We ran DFT-PBE on cubic VNb (#221) and found that its density of electronic states g(E) within roughly 0.2 eV on either side of the Fermi level is 1.863 states/eV per atom and its average Fermi velocity is 4.020 10⁵ m/s.
We ran DFT-PBE on δ-Al3Ni2 (P-3m1) (at 4 GPa) and found that its density of electronic states g(E) within roughly 0.2 eV on either side of the Fermi level is 0.266 states/eV per atom.
When HfMoCO (P3m1) is calculated with DFT-r2SCAN, the density of electronic states g(E) within roughly 0.2 eV on either side of the Fermi level is 0.353 states/eV per atom and the average Fermi velocity is 2.281 10⁵ m/s.
When tetragonal CaSi₂ (#139) is calculated with DFT-r2SCAN, the density of electronic states g(E) within roughly 0.2 eV on either side of the Fermi level is 0.360 states/eV per atom and the average Fermi velocity is 6.899 10⁵ m/s.
We ran DFT-r2SCAN on tetragonal CoPtIrAl₃ (#99) and found that its density of electronic states g(E) within roughly 0.2 eV on either side of the Fermi level is 0.315 states/eV per atom.
When beta-LiAl (uniaxial [110] strain of +1%) is calculated with PBE+D3(BJ), the density of electronic states g(E) within roughly 0.2 eV on either side of the Fermi level is 0.169 states/eV per atom, the average Fermi velocity is 5.472 10⁵ m/s, the strain energy per atom is 0.353 meV per atom and the tension-positive uniaxial stress is 0.835 GPa.
When bcc Ba (under 1.5 GPa) is calculated with DFT-PBE, the density of electronic states g(E) within roughly 0.2 eV on either side of the Fermi level is 1.172 states/eV per atom, the average Fermi velocity is 4.272 10⁵ m/s, the free-carrier plasma energy averaged over all directions is 3.549 eV and the direction-averaged resistivity scaling figure of merit (ρ_0λ) is 18.35 10⁻¹⁶ Ω m².
We ran revPBE+D3(BJ) on hexagonal CdSe (#194) and found that its density of electronic states g(E) within roughly 0.2 eV on either side of the Fermi level is 0.013 states/eV per atom.
We ran DFT (LDA) on Ti (Fm-3m) (+1.6% biaxial strain in the (111) plane) and found that its density of electronic states g(E) within roughly 0.2 eV on either side of the Fermi level is 1.706 states/eV per atom, its average Fermi velocity is 3.492 10⁵ m/s, its free-carrier plasma energy averaged over all directions is 5.948 eV, its basal-plane Drude plasma energy ħω_p is 5.989 eV, its intraband plasma frequency ω_p (E ∥ c) is 5.865 eV and its direction-averaged resistivity scaling figure of merit (ρ_0λ) is 5.352 10⁻¹⁶ Ω m². In experiments on unstrained Ti (P63/mmc), the plasma energy is 2.52 eV (Drude fit by eye to infrared optical constants).
When tetragonal LaC2 (I4/mmm) (+2% biaxial strain in the (001) plane) is calculated with DFT-PBEsol, the density of electronic states g(E) within roughly 0.2 eV on either side of the Fermi level is 0.345 states/eV per atom, the average Fermi velocity is 7.206 10⁵ m/s, the free-carrier plasma energy averaged over all directions is 5.659 eV, the basal-plane Drude plasma energy ħω_p is 5.144 eV, the intraband plasma frequency ω_p (E ∥ c) is 6.570 eV and the direction-averaged resistivity scaling figure of merit (ρ_0λ) is 12.42 10⁻¹⁶ Ω m².
When hexagonal Be (#194) is calculated with DFT-r2SCAN, the density of electronic states g(E) within roughly 0.2 eV on either side of the Fermi level is 0.056 states/eV per atom, the Hill-averaged shear modulus G_H is 166.5 GPa, the E_Hill is 345.9 GPa, the C11 is 329.7 GPa, the C12 is 29.13 GPa and the C13 is 3.59 GPa. Measurements on it find a shear modulus of 143 GPa (hcp), a Young's modulus of 310 GPa (wire), a C11 of 292.3 GPa (hcp, single crystal, 298 K), a C12 of 26.7 GPa (hcp, single crystal) and a C13 of 14 GPa (single crystal, 298 K, adiabatic).
We ran DFT-r2SCAN on trigonal HfTi₂N₃ (#164) (lattice parameters set to HfZr₂N₃ values) and found that its density of electronic states g(E) within roughly 0.2 eV on either side of the Fermi level is 0.442 states/eV per atom.
When AlB2-type MgB₂ (#191) (uniaxial [11-20] strain of -1%) is calculated with LDA (VWN), the density of electronic states g(E) within roughly 0.2 eV on either side of the Fermi level is 0.232 states/eV per atom and the average Fermi velocity is 8.431 10⁵ m/s.
We ran DFT (LDA) on TaWMo2 (Cmm2) and found that its density of electronic states g(E) within roughly 0.2 eV on either side of the Fermi level is 0.448 states/eV per atom and its average Fermi velocity is 7.104 10⁵ m/s.
We ran LDA (VWN) on hexagonal ScAuGe (#186) (remark: doubtful) and found that its density of electronic states g(E) within roughly 0.2 eV on either side of the Fermi level is 0.186 states/eV per atom.
When tetragonal TiWC (#119) is calculated with DFT-PBE, the density of electronic states g(E) within roughly 0.2 eV on either side of the Fermi level is 0.575 states/eV per atom.